First-principles data

r2SCAN+rVV10 gives CsAlP2Se3S4 in C2 a calculated minimum direct band gap of 2.33 eV. HSE06 predicts that C13H19N3O5 in P21 has a calculated minimum direct band gap of 4.20 eV and a calculated band gap in the presence of spin-orbit coupling of 4.17 eV. HSE06 predicts that MgMnGa4Se8 in C2 has a calculated minimum direct band gap of 2.83 eV. HSE06 gives LaPrZr2O7 in Imma, orthorhombic (remark: 4f levels left out) a calculated minimum direct band gap of 5.46 eV. HSE06 gives Sr5Cr3O12Cl in P63 a calculated minimum direct band gap of 2.30 eV. HSE06 predicts that Sr2Mn2SnO8 in C2/m, monoclinic has a calculated minimum direct band gap of 3.40 eV and a calculated band gap in the presence of spin-orbit coupling of 3.33 eV. HSE06 gives C14H11NO in P21, monoclinic a calculated minimum direct band gap of 3.67 eV and a calculated band gap in the presence of spin-orbit coupling of 3.64 eV. HSE06 predicts that beta-GaO(OH) has a calculated minimum direct band gap of 5.21 eV and a calculated band gap in the presence of spin-orbit coupling of 5.20 eV. Experimentally, GaO(OH) (Pnma) has a band gap of 5.27 eV (film). Experimentally, GaO(OH) (α, orthorhombic, Pnma) has an optical gap of 5.27 eV (direct allowed, sol-gel film on quartz annealed at 300 C, UV-VIS absorption). HSE06 predicts that Rb3UPu3S8 in R-3m has a calculated minimum direct band gap of 2.22 eV. HSE06 gives Rb2TiI2Cl4 in I4/mmm, tetragonal a calculated minimum direct band gap of 2.43 eV, a calculated band gap in the presence of spin-orbit coupling of 2.16 eV and a calculated spin-orbit-corrected direct band-gap energy of 2.18 eV. HSE06 predicts that LaAsO3 in P21/m, monoclinic has a calculated minimum direct band gap of 3.98 eV and a calculated band gap in the presence of spin-orbit coupling of 3.98 eV. GW (G0W0@r2SCAN) gives quartz (SiO2) in P3221, trigonal a calculated minimum direct band gap of 10.06 eV, a quasi-particle pole strength at the valence band top of 0.82 and a renormalisation factor Z at the conduction-band minimum of 0.88. When SiO2 (P42/mnm) is measured, the optical gap is 8.75 eV (single crystal, 290 K, optical absorption threshold). r2SCAN+rVV10 gives RbGeH2 in C2, monoclinic a calculated minimum direct band gap of 2.37 eV. HSE06 gives Na4HgP2 in R-3m, rhombohedral a calculated minimum direct band gap of 1.82 eV, a calculated band gap in the presence of spin-orbit coupling of 1.54 eV and a calculated spin-orbit-corrected direct band-gap energy of 1.81 eV. HSE06 predicts that perovskite NdCrO3 (remark: 4f levels left out) has a calculated minimum direct band gap of 4.47 eV. When it is measured, the optical gap is 3.1 eV (at room temperature, from a Tauc plot of absorption, on a polycrystal). HSE06 gives Ta2O5 in C2, monoclinic a calculated minimum direct band gap of 4.43 eV, a calculated band gap in the presence of spin-orbit coupling of 3.89 eV and a calculated spin-orbit-corrected direct band-gap energy of 4.40 eV. In experiments on Ta2O5 (Amm2), the band gap is 4.0 eV (powder, diffuse reflectance). In experiments on Ta2O5 (phase not stated), the band gap is 4.2 eV (300 K).